Crystal; Space group; Case; experiment; Functional; Remark; Result
PtSn4; P3121; -; -; DFT-r2SCAN; -; "mass density 9.169 g/cc; average nearest-neighbor distance 2.820 Å; lattice constant a 6.917 Å; c lattice constant 8.784 Å; average Pt-site bond length (8 nearest neighbors) 2.834 Å"
Sc₄Ni; I4/m, #87; -; -; PET-OMat-S (machine-learned potential); -; V/N 21.2 Å3/atom
FeMn₃Ni₃; R3m, #160; -; -; PET-OMat-S (machine-learned potential); -; K_0 151 GPa
Ba₅Hf₄Se₁₃; I4/mmm, #139; -; -; DFT-r2SCAN; -; electron effective mass m* 0.25 m_0
Ta₂In₂O₂BrCl₇; P1, #1; -; -; rev-vdW-DF2; -; ΔH_f -1.67 eV atom⁻¹
Ca₂PtRhSi₂; P2₁/m, #11; +1.5% biaxial strain in the (001) plane, other dimensions held; -; AM05; -; D(E) averaged from about 0.4 eV below to about 0.4 eV above E_F 0.596 states/eV per atom
HgZn₄SeTe₄; Cm, #8; at 3 GPa; -; CAM-B3LYP; -; calculated smallest valence-to-conduction band gap at the same k-point 4.385 eV
RhCo₄Ga₅; P4/mmm, #123; -0.5% uniaxial strain along [001]; -; DFT-PBEsol; -; "lattice constant a 2.893 Å; c lattice constant 14.16 Å; mass density 9.631 g/cc; average nearest-neighbor distance 2.475 Å; minimum first-shell distance around Ga 2.459 Å; longest Ga–X distance (X = first-shell neighbor) 3.115 Å"
MgAl2O4; Cmcm; -; MgAl2O4 (Fd-3m): volume 9.42 Å³/atom (diffraction); rigid-ion Morse (force field); -; V/N 8.5 Å3/atom
BaLi4Se3; Cmcm; -; -; DFT-PBEsol; doubtful; electron effective mass m* 0.59 m_0
MnFe₄Co₂Pd; I4/mmm, #139; -; -; DFT-r2SCAN; -; total magnetic moment per atom 2.42 μB/atom
D022 VPt₃; -; -; VPt3 (phase not stated): ordered moment 1 μB (for V, 1.7 K, atomically ordered); DFT-PBEsol; -; "D(E) averaged from about 0.2 eV below to about 0.2 eV above E_F 0.936 states/eV per atom; mean Fermi velocity ⟨v_F⟩ 3.065 10⁵ m/s; spin polarization around the Fermi energy 26.40 %; maximum local spin moment 0.502 μ_B; magnetocrystalline anisotropy per atom (positive favours an easy axis over an easy plane) 0.017 meV per atom; MAE density (easy axis if positive) 0.188 MJ/m³"